Simulation summary

compound	space group	system	experimental value	method	remark	result
V2TiZr2N5	R3m	-1.5% uniaxial strain along [0001]	-	r2SCAN	-	volume 10.2 Å³/atom
chalcopyrite AgAlSe2	I-42d	-1% biaxial strain in the (001) plane	unstrained AgAlSe2 (I-42d): volume = 23.83 Å³/atom (diffraction)	PBEsol	-	volume 23.9 Å³/atom
LaFeNb2O7Cl	P4/mmm	-	-	PBEsol	-	energy of formation -2.57 eV/atom
trigonal CuBaTeO6	No. 149	-	-	GAM	-	calculated band gap 0.00 eV
orthorhombic SnCd2STeSe	No. 63	-	-	r2SCAN	-	density of states within about 0.4 eV of the Fermi level 0.186 states/eV per atom
trigonal In2GeCl6	No. 164	-	-	r2SCAN+rVV10	-	energy of formation -1.03 eV/atom
MoCo2PtSi5	Cm	-	-	MACE-MPA-0 (machine-learned potential)	without LO-TO splitting	top optical phonon 363 cm-1
monoclinic Sn2Hg2P3Sb	No. 5	-	-	r2SCAN	-	mean distance from the Hg site to its 4 nearest neighbours 2.634 Å
tetragonal HfZnCu2S4	No. 111	-	-	PBEsol	-	volume 19.2 Å³/atom
tetragonal NiCr3N	No. 115	same cell size and shape as Cr3PtN	-	HSE12	-	net moment 0.14 μB/atom
Hf4N3	R-3m	+3% biaxial strain in the (0001) plane, other dimensions held	-	WC	-	density of states within about 0.2 eV of the Fermi level 0.373 states/eV per atom
monoclinic SnTi2Zn2O8	No. 12	-	-	HSE06	-	volume 11.6 Å³/atom
trigonal HgMg5S4Se2	No. 156	-	-	LAK	-	hole mass (harmonic mean over directions) 0.551 m_e; median energy of the optical transitions 7.170 eV
tetragonal SiGe7	No. 115	+3% strain applied along the [001] axis	-	PBEsol	-	energy relative to the unstrained cell 6.095 meV/atom; uniaxial stress, positive in tension 2.960 GPa
NaInSnTe4	I-4	-	-	evGW0@r2SCAN	-	calculated smallest direct gap 2.654 eV
rhombohedral Zn3MgS2Se2	No. 160	-	-	M08-HX	-	calculated band gap 5.02 eV
monoclinic B6As5Sb	No. 6	-1% (100) biaxial strain	-	r2SCAN	-	calculated smallest direct gap 1.235 eV
rhombohedral NiVLa2O6	No. 148	-	-	r2SCAN	not the ground state	volume 11.8 Å³/atom
orthorhombic Pb3STe2	No. 71	-	-	GLLB-SC	doubtful	mean electron mass 0.18 m_e
trigonal Gd2CN2O2	No. 164	+1.5% (0001) biaxial strain	-	PBEsol	-	strain normal to the (0001) plane -1.154 %
Zr4Cd	C2/m	-	-	PET-OMat-S (machine-learned potential)	-	lowest optical phonon at the zone centre (negative if imaginary) 84.82 cm⁻¹
orthorhombic PdCs2Te2	No. 71	-	-	PBEsol	-	mean electron mass 0.61 m_e
rhombohedral SnIn2Co2Sb	No. 160	-	-	r2SCAN+rVV10	-	energy of formation 0.04 eV/atom
tetragonal K2GeBr4	No. 139	-	-	LDA	-	mean electron mass 0.17 m_e
MgVN2	R-3m	no spin	-	LDA	doubtful: it includes the strain energy of another functional's geometry	energy relative to the ferromagnetic start -0.87 meV per V atom
hexagonal LiBaP	No. 194	-	a = 4.5, c = 8.605 Å (diffraction cell quoted from ICSD 416890)	PBEsol	-	density 3.931 g/cm³; mean distance to the nearest neighbour 2.839 Å; lattice constant a 4.474 Å; lattice constant c 8.538 Å; mean distance from the Ba site to its 12 nearest neighbours 3.351 Å
monoclinic InCuBr4	No. 12	+1.2% (100) biaxial strain	-	LDA	-	mean in-plane stress, positive in tension 0.875 GPa
hexagonal dinickel germanide	No. 194	-	Ni2Ge (Pnma): formation enthalpy = -26.3 kcal/mol (298 K)	r2SCAN	-	energy of formation -0.25 eV/atom
cubic Cd3SbBr3	No. 221	(111) plane strained biaxially by -3.6%, remaining dimensions unchanged	-	r2SCAN	-	mean distance to the nearest neighbour 2.852 Å; shortest distance from Cd to its first shell of neighbours 2.852 Å; longest distance from Cd to its first shell of neighbours 2.852 Å
HfV4Mo	Cmmm	on the lattice of TiV4Mo	-	PBEsol	-	elastic Debye temperature 382.4 K
trigonal Al3Ga5Se7S	No. 156	P = 1 GPa	-	r2SCAN+D3(BJ)	-	mean electron mass 0.60 m_e
orthorhombic PdZn3Au10W2	No. 38	-0.5% (001) biaxial strain	-	PBEsol	-	density of states within about 0.4 eV of the Fermi level 0.488 states/eV per atom; energy relative to the unstrained cell 0.430 meV/atom; mean in-plane stress, positive in tension -0.870 GPa